DFT results

1. rhombohedral Bi2Te3 (R-3m), nanosheet, 2-layer-thick film: r2SCAN+D4 theoretical band gap 0.77 eV [measured: Bi2Te3 (R-3m): band gap = 0.1 eV (film, 2 layers, Scanning tunnelling spectroscopy)]
2. orthorhombic W3Nb (Cmmm), (0 1 0) slab, 6.7 Å thick film: DFT (PBE) theoretical band gap 0.00 eV
3. trigonal PbSnMgBr6 (P312): LDA+SOC (remark: doubtful: it includes the strain energy of another functional's geometry) formation enthalpy -1.25 eV/atom
4. orthorhombic GaIn2P3 (Imm2), (1 0 0) slab, 6.1 Å thick film: DFT (PBE) valence band maximum below the vacuum level 5.30 eV
5. ScAl3N4 (Pm-3m): DFT-LDA Debye temperature derived from elastic moduli 1103 K
6. rhombohedral CuRu (R-3m), (10-10) slab, 4.5 Å thick film: PET-OMAD-S (machine-learned potential) specific surface energy 2.29 J m⁻²
7. SnGeO4 (Cmmm), (100) surface, 9.7 Å film: PBE+D3 electron affinity 7.05 eV
8. monoclinic In2SeS (Cm), nanosheet, 2-layer-thick film: HSE06@PBE (remark: doubtful) valence band maximum below the vacuum level 6.00 eV